- hexagonal YMgGa [P6_3/mmc]: r2SCAN volume 22.6 Å^3/atom [experiment: YMgGa (P-62m): volume = 22.47 Å³/atom (293 K, diffraction)]
- tetragonal Li2MgNb4Ru4Ge4 [P-42m]: HSE06 calculated E_g^dir 1.78 eV, mass density 8.22 g cm⁻³, formation energy with respect to competing phases 26 meV/atom
- rhombohedral HgMnO3: r2SCAN E_form -1.23 eV/atom
- Bi2Ti4O11 [C2/c]: r2SCAN+rVV10 elastic shear modulus 70 GPa, modulus of elasticity 178 GPa